Calculated properties

beta-N₄Si₃, (0001) face, 4.4 Å thick film | PBE+D3(BJ) (remark: doubtful: it includes the strain energy of another functional's geometry) | E_surf 3.18 J m-2 [measured: N4Si3 (phase not stated): mean surface energy = 1.8 J/m² (powder, clean, not oxidised)]
MoS₂Se₂Ti (space group P3m1) | rev-vdW-DF2 | density of states within about 0.4 eV of the Fermi energy 0.307 states/eV per atom
AgI (space group F4̄3m) | MACE-MPA-0 (machine-learned potential) | volume per atom 36.5 Å3/atom [measured: volume = 34.31 Å³/atom (diffraction)]
ordered GeS₀.₂₅Se₀.₇₅, neutral Se vacancy defect (VSe) (site 2 of 3) in a sheet, calculated in a cell of 32 atoms | DFT-PBEsol | CBM depth below vacuum 3.70 eV
ZnZrO3 (space group R3c), In substituting for Zn, 1 in 8 | DFT-PBEsol | a 5.349 Å | unit-cell parameter c 14.37 Å | average nearest-neighbor distance at the 3-coordinate dopant site 2.210 Å | change in cell volume per atom 2.254 %
GeSiW (space group I4mm), (100) face, 4.9 Å thick film | DFT-PBEsol | density of states within about 0.2 eV of the Fermi energy 0.467 states/eV per atom
WTe2, sheet | DFT (LDA) | E_vac − E_VBM 4.97 eV
HfNi₂Si₂ (space group I4/mmm), Nb-for-Hf substitution (NbHf), 1 of 5 replaced | DFT-PBEsol | density of states within about 0.4 eV of the Fermi energy 0.529 states/eV per atom
rutile O₂V | DFT-PBEsol | magnetization M 0.33 μB per atom
Ge₂Sc₂Te₅ (space group P3̄m1), S-for-Te substitution (STe) (next to 6 Ge), 1 of 20 replaced | rev-vdW-DF2 (remark: doubtful: the reference from which the result counts may be unsound) | substitution energy E_sub -0.31 eV
CN₄Si₂ (space group Aea2), (100) face, 13.8 Å thick film | DFT-PBEsol | CBM depth below vacuum 2.90 eV
IrO₄Ta (space group Pmn2₁), Sb-for-Ta substitution (SbTa), Sb doping level: 12.5% | DFT (LDA) | density of states within about 0.4 eV of the Fermi energy 0.301 states/eV per atom
CdMgO₄Zn₂ (space group Amm2) | SevenNet-l3i5 (machine-learned potential) | volume per atom 14.1 Å3/atom
Al₃O₆Sc (space group Cm) | MACE-MPA-0 (machine-learned potential) | maximum zone-centre vibrational frequency of the computational cell 792.3 cm^-1
ordered Sn₀.₂Si₀.₈C (space group P3m1), neutral Si vacancy defect (VSi) (site 4 of 4), calculated in a cell of 30 atoms | DFT-PBEsol (remark: doubtful: the moment doesn't fit the electron count, so bands are partly filled on this k-mesh) | net spin magnetic moment per cell 1.675 Bohr magnetons | largest atomic spin magnetic moment 0.223 Bohr magnetons
ordered AlSe₀.₅S₀.₅, I-for-Se substitution (ISe) in a sheet, 1 of 9 replaced | DFT (LDA) (remark: doubtful) | vacuum work function 4.41 eV